DFT results

PBEsol gives Pt3Ge (I4/mcm, No. 140) a volume per atom of 15.0 Å³ per atom.

r²SCAN gives orthorhombic LaGaO3 a volume per atom of 11.8 Å³ per atom. Measurements on LaGaO3 (Pnma) find a volume of 11.74 Å³/atom (diffraction).

r²SCAN predicts that Cu54Ag18F (P4mm, No. 99) (non-spin-polarized) has a volume per atom of 13.0 Å³ per atom.

HSE06 gives Ca2GeS4 (Pnma) a volume per atom of 25.6 Å³ per atom.

r2SCANh gives MgBe8Cd7Si16As32 (I-4, No. 82) a volume per atom of 21.2 Å³ per atom.

r2SCAN+rVV10 predicts that GaSiSe (R-3m, No. 166) has a volume per atom of 23.2 Å³ per atom.

r2SCAN+D4 gives YAl7C32N16H32Br24 (C2, No. 5) a volume per atom of 15.8 Å³ per atom.

r²SCAN gives Nb13Pt3 (Amm2, No. 38) a volume per atom of 17.4 Å³ per atom.

r²SCAN gives BaZnIn (C2/m) a volume per atom of 29.6 Å³ per atom.

r²SCAN predicts that TmAgW2O8 (P2/c, No. 13) has a volume per atom of 12.5 Å³ per atom.

r²SCAN gives SrCa(CO3)2 (P21/m, No. 11) a volume per atom of 12.0 Å³ per atom. Experimentally, SrCa(CO3)2 (Pmc21) has a volume of 12.24 Å³/atom (diffraction).

r2SCAN+rVV10 gives rhombohedral Sb2Te3 (R-3m) a volume per atom of 33.0 Å³ per atom. As measured, Sb2Te3 (R-3m) has a volume of 31.24 Å³/atom (diffraction).

r²SCAN predicts that MnIr2 (Cm, No. 8) has a volume per atom of 14.0 Å³ per atom.

r²SCAN gives CoIr (I41/amd, No. 141) a volume per atom of 12.6 Å³ per atom.

r2SCAN+rVV10 gives La5RhBi2 (Pnma, No. 62) a volume per atom of 31.9 Å³ per atom.

HSE06 gives Ba2ZnTeO6 (Fm-3m, No. 225) a volume per atom of 13.5 Å³ per atom.